Simulation summary

With PET-OMat-S (machine-learned potential), we obtain for CoCu in P63/mmc an E_f of 0.15 eV/atom.

Calculations on PbCdSeTe in R3m, No. 160 (at p = 2 GPa) with hybrid DFT (HSE06) yield a computed band gap of 0.39 eV.

Calculations on rutile TaO2 in P42/mnm (at 9 GPa) with DFT (PBEsol) yield a density of electronic states g(E) within roughly 0.2 eV on either side of the Fermi level of 0.389 states/eV per atom.

Calculations on Ba3HfTi2O9 in P4/mmm (+6.75% shear strain between [100] and [001]) with PBE+U yield an E_strain of 21.65 meV per atom and a shear stress component of 7.480 GPa.

With DFT (r2SCAN), we obtain for RbCdScN2 in P-4m2 an atomic volume of 21.2 A^3/atom.

With DFT (PBEsol), we obtain for BaSiO₃ in Amm2, No. 38 (-1% equibiaxial strain in (001)) an atomic volume of 13.0 A^3/atom.

Calculations on ordered Hf₀.₇₅Zr₀.₂₅O₂ in P4̄m2, No. 115 with DFT (LDA) yield an E_f of -3.96 eV/atom.

With SevenNet-0 (machine-learned potential), we obtain for Hf₂Nb₂CrN₅ in R3m, No. 160 (-1.5% equibiaxial strain in (0001)) an E_strain of 3.876 meV per atom and a mean biaxial stress (tension positive) of -3.356 GPa.

Experiment gives BaSnO3 (Pm-3m) a band gap of 3.1 eV (perovskite). Calculations on cubic BaSnO₃ with HSE06@PBE yield a computed band gap of 2.02 eV.

In the lab, InS (orthorhombic, Pnnm) shows a band gap of 2.07 eV (4.2 K). Calculations on InS in P6₃/mmc, No. 194 (hexagonal wurtzite as starting point) with hybrid DFT (HSE06) yield a computed band gap of 0.00 eV.

With DFT (PBEsol), we obtain for a 2D slab of PbZrBr₆ (under an in-plane biaxial strain of +1.5%) an EA of 4.23 eV.

Calculations on a 2D slab of GeSe (ε_xx = +2.4%, other strain components zero, x ∥ shortest lattice vector) with WC yield a computed band gap of 0.97 eV.

With DFT (PBE), we obtain for CuPt-ordered InGaAs2 in R3m (-0.5% biaxial strain in the (0001) plane) an atomic volume of 26.5 A^3/atom.

With DFT (PBE), we obtain for ScYGa2N4 in R3m an atomic volume of 11.4 A^3/atom.

Calculations on CuPt-ordered GaP₀.₅As₀.₅ in R3m, No. 160 with GFN1-xTB (tight binding) (remark: without LO-TO splitting) yield a highest optical phonon frequency at Γ of 304 cm⁻¹.

In the lab, unstrained W0.5Mo0.5Se2 (alloy, P63/mmc) shows a smallest direct gap of 1.56 eV (optical absorption at room temperature). Calculations on ordered W₀.₅Mo₀.₅Se₂ in P6̄m2, No. 187 (ε_[0001] = -0.75%, uniaxial) with GW (G0W0 from PBE) yield a computed minimum direct band gap of 1.775 eV.

With WC, we obtain for a 2D slab of WTe₂ (under an in-plane biaxial strain of +0.8%) a density of electronic states g(E) within roughly 0.2 eV on either side of the Fermi level of 0.159 states/eV per atom.

Calculations on Ti2CoCu in P4/mmm (+6.75% shear strain between [100] and [001]) with DFT (PBEsol) (remark: doubtful) yield a magnetization M of 0.08 Bohr magnetons per atom.

Calculations on Ni₄AlAs₃ in P3̄m1, No. 164 (P3̄m1-ordered, unlike-pair fraction 25%) with DFT (PBE) (remark: doubtful: it includes the strain energy of another functional's geometry) yield an energy relative to the ordered P6̄m2 structure of -0.339 meV per atom.

Calculations on Hf₂W₂N₅ in C2/m, No. 12 with DFT (PBEsol) yield a density of electronic states g(E) within roughly 0.2 eV on either side of the Fermi level of 0.206 states/eV per atom.

With MACE-MPA-0 (machine-learned potential), we obtain for TaNb₃CO₃ in R3m, No. 160 an elastic stiffness c44 of 47.84 GPa.

Calculations on Cu3Ag3Sn2 in Pm with DFT (PBEsol) yield an atomic volume of 17.3 A^3/atom.

With DFT (PBEsol), we obtain for Ga₃Ni₂ in P3̄m1, No. 164 (fixed Al₃Ni₂ cell) a density of electronic states g(E) within roughly 0.2 eV on either side of the Fermi level of 0.283 states/eV per atom.

As measured, YNbO4 (C2/c) has a volume of 12.22 Å³/atom (diffraction). With DFT (r2SCAN), we obtain for YNbO₄ in P4/nbm, No. 125 an atomic volume of 12.2 A^3/atom.